Simulation summary

Formula, Space group, Case, measured, Theory, Mean atomic volume [Å³/atom]
LiSc2NbO6, R3, +3% biaxial strain in the (0001) plane, -, PBEsol0+SOC, 11.7
HfTaN, Cmmm, -, -, PET-OMAD-S (machine-learned potential), 14.2
CoNiW₂P₄, P3̄m1, -, -, rMS-RPBEl, 13.2
BaAu₂P₄, Fddd, +2% biaxial strain in the (010) plane, "unstrained BaAu2P4 (Fddd): volume = 22.54 Å³/atom (293 K, diffraction)", DFT-r2SCAN, 23.7
CdZn₂HgSeTe₃, Cm, +2% biaxial strain in the (001) plane, -, DFT-PBEsol, 29.9
Cr₂GaC (chromium gallium carbide), R3m, -, -, DFT-r2SCAN, 10.9
Ca₂AgCuP₂, P6̄m2, -, -, PBEsol+D3, 18.6
GeS₂ (germanium disulfide), I4₁/amd, -, GeS2 (I-42d): volume = 22.88 Å³/atom (diffraction), HISS, 20.8
Au₂Ag₈InSb, C2/m, -, -, r²SCAN+D3(BJ), 17.9
GeO2, Pna21, +1% uniaxial strain along [100], unstrained GeO2 (P42/mnm): volume = 9.21 Å³/atom (diffraction), DFT-HSE06, 16.3
Y2Ga2AlBAs6, C2, -, -, DFT (LDA), 23.4
LuGeTe, P4/nmm, -, -, DFT (LDA), 22.4
Sr2NCl, R-3m, -, volume = 22.81 Å³/atom (diffraction), DFT-r2SCAN, 23.0
Al2Se5, C2/m, -3% uniaxial strain along [010], -, SevenNet-0+D3(BJ) (machine-learned potential), 24.5
Li₃Tl₂Br₅, C2/m, -, -, PET-MAD-S 1.6 (machine-learned potential), 27.9
In5GaAs2Sb4, C2, +3% biaxial strain in the (001) plane, -, DFT-PBEsol, 32.4
MgZnCdSe₂Te, P1, -, -, PET-OMAD-S (machine-learned potential), 27.4
CsRbCd2P2, P-3m1, -, -, PET-OMat-S (machine-learned potential), 32.5
SrTiF₅, C2/c, at 4.5 GPa, -, PET-OMat-S (machine-learned potential), 14.8
Ba2SrSO6, Fm-3m, -, -, DFT-PBEsol, 13.5
K2HgPbO4, P2/m, -, -, DFT-r2SCAN, 15.9
BaPt₂As, I4̄2d, -, -, DFT-r2SCAN, 27.6
ScAgCr2O8, I-4m2, at 2.5 GPa, -, DFT-HSE06, 12.2
MgCd2Se3, P3m1, -, -, DFT-PBEsol, 27.5